DFT results

| compound | symmetry | case | functional | result | expt. |
|---|---|---|---|---|---|
| triclinic CdZnI3Br | No. 1 | - | rVV10 | incompressibility 10 GPa | - |
| tetragonal LaNbO4 | No. 88 | +1.5% [001] uniaxial strain | evGW0@PBEsol | calculated bandgap 6.6 eV | LaNbO4 (C2/c): optical gap 4.35 eV (from a fit that allows for excitons, at an unstated temperature, by diffuse reflectance, on a powder) |
| Ni3AuSn2 | P-3m1 | - | r²SCAN | out-of-plane (c-axis) ρλ product 13.83 10⁻¹⁶ Ω m² | - |
| monoclinic HfMoS4 | No. 6 | - | LDA | electronic density of states near the Fermi level (within about 0.2 eV) 0.543 states/eV per atom | - |